{"compound": "cubic cobalt(II) sulfide", "space_group": "F-43m, #216", "method": "MACE-MPA-0 (machine-learned potential)", "mean atomic volume [A^3/atom]": 14.9, "experimental value": "CoS (P63/mmc): volume = 12.66 Å³/atom (diffraction)"}
{"compound": "Sn2C", "space_group": "I-4m2", "method": "PET-MAD-S 1.6 (machine-learned potential)", "mean atomic volume [A^3/atom]": 21.6}
{"compound": "α-quartz silica", "space_group": "P3_221, #154", "method": "non-SCC DFTB (tight binding)", "mean atomic volume [A^3/atom]": 12.3, "experimental value": "volume = 12.54 Å³/atom (diffraction)"}
{"compound": "RhSn2", "space_group": "I4/mcm", "system": "-1% biaxial strain in the (001) plane", "method": "AM05", "mean atomic volume [A^3/atom]": 19.1, "experimental value": "unstrained RhSn2 (I4/mcm): volume = 19.25 Å³/atom (diffraction)"}
{"compound": "monoclinic Ga3AlNSbAs2", "space_group": "Pm, #6", "method": "HSE06", "mean atomic volume [A^3/atom]": 20.6}
{"compound": "MgCd2SbClI2", "space_group": "Pm", "method": "r²SCAN", "mean atomic volume [A^3/atom]": 38.0}
{"compound": "monoclinic La2C2SO", "space_group": "Cm, #8", "method": "MACE-MPA-0+D3(BJ) (machine-learned potential)", "mean atomic volume [A^3/atom]": 20.4}
{"compound": "LaO", "space_group": "I-43m", "method": "GGA-PBEsol", "mean atomic volume [A^3/atom]": 25.3}
{"compound": "rhombohedral VZrSnSe6", "space_group": "R3, #146", "method": "BEEF-vdW", "mean atomic volume [A^3/atom]": 26.9}
{"compound": "orthorhombic Ir3Cu", "space_group": "Pmmm, #47", "method": "r²SCAN", "mean atomic volume [A^3/atom]": 13.6}
{"compound": "wurtzite zinc sulphide", "method": "GGA-PBEsol", "mean atomic volume [A^3/atom]": 19.2, "experimental value": "volume = 19.81 Å³/atom (diffraction)"}
{"compound": "CaZnSi3", "space_group": "I4mm", "method": "rev-vdW-DF2", "mean atomic volume [A^3/atom]": 18.5}
{"compound": "triclinic SnZr2Se3S3", "space_group": "P1, #1", "method": "MACE-MPA-0+D3(BJ) (machine-learned potential)", "mean atomic volume [A^3/atom]": 24.0}
{"compound": "monoclinic InGaS2Se", "space_group": "Cm, #8", "method": "GGA-PBEsol", "remark": "doubtful: it relaxed to a cell whose proportions differ from the given one's by over 8%", "mean atomic volume [A^3/atom]": 24.3}
{"compound": "Ge3N4", "space_group": "I-43d", "method": "GGA-PBEsol", "mean atomic volume [A^3/atom]": 11.3}
{"compound": "hexagonal HfZr2", "space_group": "P6/mmm, #191", "system": "biaxially strained by -1% in the (0001) plane", "method": "SevenNet-l3i5 (machine-learned potential)", "mean atomic volume [A^3/atom]": 22.3}
{"compound": "trigonal TlGa4AlP6", "space_group": "P3m1, #156", "method": "HSE06", "mean atomic volume [A^3/atom]": 21.5}
{"compound": "rhombohedral InB3Sb4", "space_group": "R3m, #160", "system": "at a pressure of 10 GPa", "method": "r2SCAN+SOC", "mean atomic volume [A^3/atom]": 19.2}
{"compound": "hexagonal CsAlSi", "space_group": "P-6m2, #187", "method": "GGA-PBEsol", "mean atomic volume [A^3/atom]": 31.7}
{"compound": "tetragonal CoInSn4", "space_group": "P4/mmm, #123", "method": "PET-OMat-S (machine-learned potential)", "mean atomic volume [A^3/atom]": 25.6}
{"compound": "orthorhombic LiRhF4", "space_group": "Cmmm, #65", "system": "uniaxially strained by -1.2% along [010]", "method": "Hartree-Fock+SOC", "mean atomic volume [A^3/atom]": 11.4}
{"compound": "MgLa2GeO6", "space_group": "R-3", "method": "PBEsol+D3(BJ)", "mean atomic volume [A^3/atom]": 11.4}
{"compound": "CsK3AuCl3", "space_group": "Pm-3m", "system": "+1.5% biaxial strain in the (111) plane", "method": "PET-OMat-S (machine-learned potential)", "mean atomic volume [A^3/atom]": 38.6}
{"compound": "tetragonal RuIrNi2Si8", "space_group": "P4/mmm, #123", "method": "BLYP", "mean atomic volume [A^3/atom]": 15.4}
{"compound": "monoclinic K2Au2ICl3", "space_group": "Cm, #8", "method": "GGA-PBEsol", "mean atomic volume [A^3/atom]": 36.7}
{"compound": "tetragonal CaZrIr2", "space_group": "P4/mmm, #123", "system": "biaxially strained by -3% in the (001) plane", "method": "SOGGA", "mean atomic volume [A^3/atom]": 17.7}
{"compound": "cubic Ni3PtN", "space_group": "Pm-3m, #221", "method": "r²SCAN", "mean atomic volume [A^3/atom]": 10.7}
{"compound": "HfNb3Sn2", "space_group": "Amm2", "method": "TM", "mean atomic volume [A^3/atom]": 19.4}
{"compound": "monoclinic Al3BN2P2", "space_group": "Cm, #8", "method": "GGA-PBEsol", "mean atomic volume [A^3/atom]": 13.1}
{"compound": "tetragonal LaOsSi3", "space_group": "I4mm, #107", "method": "rev-vdW-DF2", "mean atomic volume [A^3/atom]": 18.4}
{"compound": "tetragonal VGeSb", "space_group": "I4mm, #107", "method": "HSE06", "mean atomic volume [A^3/atom]": 16.7}
{"compound": "MgYScPt2", "space_group": "F222", "method": "PET-MAD-S 1.6 (machine-learned potential)", "mean atomic volume [A^3/atom]": 20.7}